PbFCl-type NdOCl
functional: hybrid DFT (HSE06)
remark: 4f levels left out
calculated band gap E$_g$: 6.06 eV
experiment: NdOCl (P4/nmm): band gap 4.57 eV (nanostructure)

niobium molybdenum oxide NbMo$_2$O$_6$ in No. 136
functional: hybrid DFT (HSE06)
calculated band gap E$_g$: 0.67 eV

AsSe$_2$ in No. 5
functional: hybrid DFT (HSE06)
calculated band gap E$_g$: 1.81 eV

skutterudite IrP$_3$
functional: DFT (r2SCAN)
calculated band gap E$_g$: 0.31 eV